Computed values

WC gives ordered Mg₀.₅Zn₀.₅O (P4/nmm) (at 2 GPa) a theoretical min. direct gap of 3.110 eV. In the lab, Mg0.5Zn0.5O (alloy, P63mc) shows a band gap of 4.5 eV (film).
optB88-vdW gives ScSbS2F2 (Pmn21) a theoretical min. direct gap of 2.565 eV.